Simulation summary

cubic Lu2O3 [Ia-3] | HSE06 | calculated band gap 5.36 eV [measured: band gap 5.5 eV (optical edge)]
monoclinic La2Sn2O7 [C2/m] | HSE06 | calculated band gap 4.42 eV [measured: La2Sn2O7 (pyrochlore, Fd-3m): band gap 4.3 eV]
orthorhombic ScFeSi [Pnma], spin-paired calculation | r2SCAN+rVV10 | calculated band gap 0.00 eV
orthorhombic BaZnF4 [Cmc21] | HSE06 | calculated band gap 7.03 eV